formula	space group	case	lab value	method	remark	result
Al2AsSb	P3m1, no. 156	(11-20) face, film thickness 10.4 Å	-	hybrid DFT (HSE06)	-	ionisation energy 5.42 eV
Pb3S2Se	P-3m1	(11-20) surface, 4.2 Å film	-	DFT (PBEsol)	-	surface energy 0.27 J/m2
In2Ga3As5	C2, no. 5	-	In0.4Ga0.6As (alloy, F-43m): highest zone-centre phonon 260 cm⁻¹ (far-infrared reflectivity)	PET-OMat-S (machine-learned potential)	without LO-TO splitting	top zone-centre optical mode 241 1/cm
FeGa3	P4_2/mnm, no. 136	neutral iron-site vacancy, 32-atom supercell	-	RPBE	doubtful: the moment doesn't fit the electron count, so bands are partly filled on this k-mesh	theoretical energy gap between occupied and unoccupied states 0.000 eV
GaAl5N3As3	P3m1	Te substituting for As (next to 4 Al), 1 in 12	-	DFT (PBEsol)	-	DOS within ~0.4 eV of EF 0.116 states/eV per atom
wurtzite ZnTe	P63mc	Bi substituting for Te, 1 in 18	ZnTe (P63mc): band gap 2.3 eV (nanostructure, micro-photoluminescence of single nanowires at room temperature)	hybrid DFT (HSE06)	-	theoretical largest spacing between adjacent energy levels near the Fermi level 1.626 eV; theoretical energy gap between occupied and unoccupied states 0.034 eV; maximum site-projected spin moment 0.284 Bohr magnetons
In3AlGaAs5	Cm, no. 8	(010) face, film thickness 8.4 Å	-	DFT (PBEsol)	-	theoretical lowest direct band-gap energy E_dir 0.999 eV
3C-SiC	F-43m	N substituting for C, 1 in 16	-	PW91	doubtful: it includes the strain energy of another functional's geometry	substitutional energy -0.34 eV